DFT results

With HSE06@PBE, we obtain for LaYS3 (space group P3m1) a calculated energy gap of 3.15 eV. Experimentally, LaYS3 (P21/m) has a band gap of 2.0 eV (at an unstated temperature). Calculations on strontium hydride fluoride (SrHF) (space group F-43m, no. 216) (+0.75% (001) biaxial strain) with LAK yield a strain-induced change in total energy of 0.439 meV/atom and a mean in-plane stress (negative in compression) of 0.832 GPa. Calculations on SrPbSi2O6 (space group P4/mmm, no. 123) with GGA-PBE (remark: doubtful) yield a calculated energy gap of 1.73 eV. Calculations on CeNi4Si (space group Cmmm, no. 65) (+0.75% (001) biaxial strain) with GGA-PBE yield a unit cell dimension a of 5.118 Å, a lattice constant b of 8.217 Å, a cell parameter along the c axis of 4.001 Å, a density of 7.954 g/cm³, a mean NN distance of 2.469 Å and a smallest first-neighbour distance of cerium of 2.793 Å. With GGA-PBE, we obtain for zinc orthosilicate (Zn2SiO4) (space group I4/mmm, no. 139) a density of 5.532 g/cm³, a mean NN distance of 1.822 Å, a unit cell dimension a of 3.524 Å, a cell parameter along the c axis of 10.77 Å and an avg. NN distance at the Zn site (9 neighbors) of 2.398 Å. In the lab, Zn2SiO4 (willemite, R-3) shows a density of 4 g/cm³ (specific gravity). With GGA-PBEsol, we obtain for ordered Mg0.25Zn0.75S (space group P3m1, no. 156) (+3% (0001) biaxial strain) a unit cell dimension a of 3.947 Å, a cell parameter along the c axis of 12.34 Å, a density of 3.478 g/cm³, a mean NN distance of 2.350 Å, a smallest first-neighbour distance of sulfur of 2.328 Å and a longest S–X distance (X = first-shell neighbor) of 2.461 Å. With GW (G0W0@PBE), we obtain for CdZnGe2O6 (space group R3, no. 146) a calculated minimum direct band gap of 3.720 eV. Calculations on ordered Mg0.25Zn0.75O (space group P3m1, no. 156) (+2.4% (11-20) biaxial strain, out-of-plane dimension fixed) with rigid-ion Morse (force field) yield a minimum optical phonon frequency ω_min at the Γ point (imaginary modes negative) of 77.08 cm⁻¹. Calculations on Cs2AgAuI3Cl3 (space group Fmm2) with r²SCAN yield a calculated energy gap of 1.04 eV. Calculations on Zr2CSn MAX phase (space group P6_3/mmc, no. 194) with PW91 yield a cell volume per atom of 18.3 A^3/atom. Calculations on Ge9C (space group Imm2, no. 44) with GGA-PBEsol yield a density of 5.425 g/cm³, a mean NN distance of 2.280 Å, a unit cell dimension a of 3.857 Å, a lattice constant b of 19.39 Å, a cell parameter along the c axis of 5.449 Å and an avg. NN distance at the C site (4 neighbors) of 2.102 Å. With PBE+D3(BJ), we obtain for LiZn2 (space group P6/mmm, no. 191) (remark: without LO-TO splitting) a highest phonon wavenumber at q = 0 (without LO–TO splitting) of 323 cm⁻¹. Calculations on Zr3NbTi4Si8 (space group Pmm2, no. 25) with r²SCAN yield an electronic density of states near the Fermi level (within about 0.4 eV) of 0.518 states/eV per atom. With HSE, we obtain for Ti2Pt2SiGe (space group P-4m2, no. 115) a calculated minimum direct band gap of 1.684 eV. With MACE-MPA-0 (machine-learned potential), we obtain for AuSiAs (space group F-43m, no. 216) a cell volume per atom of 20.2 A^3/atom. With GGA-PBEsol, we obtain for In3Ga2As2Sb3 (space group Cm) (+0.75% uniaxial strain along [100]) a longest As–X distance (X = first-shell neighbor) of 2.658 Å and an avg. transverse strain εT of -0.175 %. With r²SCAN, we obtain for h-magnesium monoxide a calculated energy gap of 4.09 eV. As measured, MgO (phase not stated) has a band gap of 7.8 eV (bulk value, approximate). With GGA-PBEsol, we obtain for tellurium-I (remark: doubtful) a C44 of 46.79 GPa, a Poisson's ratio νH in the Hill approximation of 0.234, a speed of sound (longitudinal, polycrystalline) of 3.228 km/s, an isotropic aggregate VS of 1.903 km/s and a Debye temperature from elastic constants of 198.3 K. As measured, it has a C44 of 30.94 GPa (trigonal, single crystal, 298 K), a Poisson's ratio of 0.33 (hexagonal), a longitudinal speed of sound of 2610 m/s (hexagonal, 293 K), a transverse speed of sound of 1.41 km/s (polycrystal, 98% dense, ultrasonic pulse-echo) and a Debye temperature of 153 K (low-temperature value). With LDA, we obtain for ZrO2 (space group P42/nmc) (at 8 GPa) (remark: doubtful) a harmonic average of the effective mass of holes over crystal directions of 1.114 m0. With RPBE, we obtain for an ultrathin sheet of GeSb2Se4 (uniaxial ΔL/L0 = +2% along the in-plane direction orthogonal to a shortest lattice vector) (remark: doubtful) an IP of 4.76 eV. Calculations on delafossite CuRhO2 (space group R-3m, no. 166) (+2.4% (0001) biaxial strain) with GGA-PBE yield a strain-induced change in total energy of 8.131 meV/atom and a mean in-plane stress (negative in compression) of 4.652 GPa. With LDA, we obtain for Cs2ZrBrI5 (space group I4mm, no. 107) (remark: doubtful) an electron effective mass of 0.82 m0. With PW91, we obtain for ZrTa2NbN4 (space group P2/m, no. 10) a formation energy from the elements of -1.37 eV/atom. With MS2, we obtain for cubic perovskite rubidium triiodoplumbate a formation energy from the elements of -1.10 eV/atom.